C4H4CuN4O6 (Pmna): theory against experiment

Volume: calculated: r²SCAN+rVV10 10.24 Å³/atom | lab: 10.50 Å³/atom (100 K, diffraction)